Computed values

B1 NbC
functional: r2SCAN+rVV10, Reuss's bound at 300 K
r2SCAN-calculated K_Reuss at 300 K: 305.8 GPa
measured: bulk modulus 307 GPa (initial value from lattice parameter compression, shock-based marker pressure scale, high-pressure X-ray diffraction)

Ba2MgSi2O7 in C2/c
functional: r2SCAN, Reuss's bound at 300 K
r2SCAN-calculated K_Reuss at 300 K: 77.4 GPa
measured: bulk modulus 85 GPa (high-pressure synchrotron X-ray diffraction)

tetragonal Cu2S
functional: r2SCAN, Reuss's bound at 300 K
r2SCAN-calculated K_Reuss at 300 K: 93.2 GPa

rock-salt ZnO in Fm-3m
functional: r2SCAN, Reuss's bound at 300 K
r2SCAN-calculated K_Reuss at 300 K: 181.6 GPa
measured: bulk modulus 194 GPa (powder, 300 K, high-pressure X-ray diffraction)

orthorhombic MgTb2BaO5 in Immm
functional: r2SCAN, Reuss's bound at 300 K
r2SCAN-calculated K_Reuss at 300 K: 131.3 GPa

rhombohedral CuSr2O2Cl in R-3m
functional: r2SCAN, Reuss's bound at 300 K
r2SCAN-calculated K_Reuss at 300 K: 52.7 GPa

cubic NiYSb in F-43m
functional: r2SCAN, Reuss's bound at 300 K
r2SCAN-calculated K_Reuss at 300 K: 94 GPa

monoclinic TaAlO4 in C2/m
functional: r2SCAN, Reuss's bound at 300 K
r2SCAN-calculated K_Reuss at 300 K: 196.3 GPa